{"compound": "VZr5C6 (vanadium zirconium carbide)", "space_group": "C2/m", "method": "DFT (PBEsol)", "heat of formation [eV atom⁻¹]": -0.79}
{"compound": "ZrAuSn", "space_group": "Pnma", "method": "DFT (PBEsol)", "heat of formation [eV atom⁻¹]": -0.54}
{"compound": "KNaNpCl6 (potassium sodium neptunium chloride)", "space_group": "Cm", "method": "r2SCAN meta-GGA", "remark": "doubtful: it includes the strain energy of another functional's geometry", "heat of formation [eV atom⁻¹]": -2.15}
{"compound": "Ca6SnSiNF", "space_group": "F-43m", "method": "DFT-LDA", "remark": "doubtful: it includes the strain energy of another functional's geometry", "heat of formation [eV atom⁻¹]": -1.37}
{"compound": "Nb2Co2GaP (niobium cobalt gallium phosphide)", "space_group": "I-42d", "method": "TM", "remark": "doubtful: it includes the strain energy of another functional's geometry", "heat of formation [eV atom⁻¹]": -0.57}
{"compound": "NbV4Ni", "space_group": "F-43m", "method": "PET-OMat-S (machine-learned potential)", "heat of formation [eV atom⁻¹]": 0.15}
{"compound": "BaSrMg4O6 (barium strontium magnesium oxide)", "space_group": "C2/m", "method": "DFT (PBEsol)", "heat of formation [eV atom⁻¹]": -2.51}
{"compound": "InAl7As8 (indium aluminum arsenide)", "space_group": "Pmm2", "method": "PBEsol+D3(BJ)", "remark": "doubtful: it includes the strain energy of another functional's geometry", "heat of formation [eV atom⁻¹]": -0.32}
{"compound": "TaMoMn intermetallic", "space_group": "Imma", "method": "DFT (PBEsol)", "heat of formation [eV atom⁻¹]": -0.06}
{"compound": "Zn4SeSTe2", "space_group": "Ama2", "method": "PBEsol+D3", "remark": "doubtful: it includes the strain energy of another functional's geometry", "heat of formation [eV atom⁻¹]": -0.42}
{"compound": "IrNiP (iridium nickel phosphide)", "space_group": "P4/nmm", "method": "TM", "heat of formation [eV atom⁻¹]": -0.47}
{"compound": "La3Al15Zr5O37 (lanthanum aluminum zirconium oxide)", "space_group": "Cc", "method": "HSE06 hybrid DFT", "heat of formation [eV atom⁻¹]": -3.18}
{"compound": "SrZnGeSe4", "space_group": "Ama2", "method": "PET-OMat-S (machine-learned potential)", "heat of formation [eV atom⁻¹]": -0.92}
{"compound": "La4RuAu3", "space_group": "Pmm2", "method": "SevenNet-l3i5 (machine-learned potential)", "heat of formation [eV atom⁻¹]": -0.70}
{"compound": "SrIrRhO6 (strontium iridium rhodium oxide)", "space_group": "P-31c", "method": "DFT-LDA", "remark": "doubtful: it includes the strain energy of another functional's geometry", "heat of formation [eV atom⁻¹]": -1.70}
{"compound": "Fe4Si3Ge5", "space_group": "C2", "method": "DFT (PBEsol)", "heat of formation [eV atom⁻¹]": -0.15}
{"compound": "Pb5SSe3Te", "space_group": "I4mm", "method": "mBEEF", "remark": "doubtful: it includes the strain energy of another functional's geometry", "heat of formation [eV atom⁻¹]": -0.49}
{"compound": "La4Bi3Te (lanthanum bismuth telluride)", "space_group": "P2/c", "method": "HSE06 hybrid DFT", "remark": "doubtful: it includes the strain energy of another functional's geometry", "heat of formation [eV atom⁻¹]": -1.47}
{"compound": "Na2TiWN4 (sodium titanium tungsten nitride)", "space_group": "I-4", "method": "r2SCAN meta-GGA", "heat of formation [eV atom⁻¹]": -0.96}
{"compound": "HfSn2SiO8", "space_group": "Immm", "method": "r2SCAN meta-GGA", "heat of formation [eV atom⁻¹]": -2.54}
{"compound": "K3AsP2", "space_group": "C2/c", "method": "SCAN", "remark": "doubtful: it includes the strain energy of another functional's geometry", "heat of formation [eV atom⁻¹]": -0.42}
{"compound": "Co5PdMn2 intermetallic", "space_group": "R3m", "method": "DFT (PBEsol)", "heat of formation [eV atom⁻¹]": 0.08}
{"compound": "Rb2MoOCl5", "space_group": "I4mm", "method": "r2SCAN meta-GGA", "heat of formation [eV atom⁻¹]": -1.84}
{"compound": "La2Te3 (lanthanum telluride)", "space_group": "Fddd", "method": "DFT (PBEsol)", "heat of formation [eV atom⁻¹]": -1.48, "experimental value": "La2Te3 (I-43d): formation enthalpy = -724 kJ/mol (298 K)"}
{"compound": "VNi4S4 (vanadium nickel sulfide)", "space_group": "I-42m", "method": "HSE06 hybrid DFT", "heat of formation [eV atom⁻¹]": -0.50}
{"compound": "Ti3Ru4Zn intermetallic", "space_group": "R-3m", "method": "PET-OMat-S (machine-learned potential)", "heat of formation [eV atom⁻¹]": -0.57}
{"compound": "Ba4CuPdSi6", "space_group": "Fmm2", "method": "HSE06 hybrid DFT", "heat of formation [eV atom⁻¹]": -0.55}
{"compound": "InAl5As3P3", "space_group": "P3m1", "method": "MS1", "heat of formation [eV atom⁻¹]": -0.60}
{"compound": "2H-TaS2", "space_group": "P63/mmc", "method": "HSE06+D3(BJ)", "remark": "doubtful: it includes the strain energy of another functional's geometry", "heat of formation [eV atom⁻¹]": -1.23, "experimental value": "formation enthalpy = -354 kJ/mol (powder, Kubaschewski's thermochemical tables)"}
{"compound": "Ni6Ag2SnPb11 intermetallic", "space_group": "Pm", "method": "AM05", "remark": "doubtful: it includes the strain energy of another functional's geometry", "heat of formation [eV atom⁻¹]": 0.09}
{"compound": "CsCuC2 (cesium copper carbide)", "space_group": "P4/mmm", "method": "r2SCAN meta-GGA", "heat of formation [eV atom⁻¹]": 0.17}
{"compound": "CaSn2S3 (calcium tin sulfide)", "space_group": "P-3m1", "method": "r2SCAN meta-GGA", "heat of formation [eV atom⁻¹]": -1.05}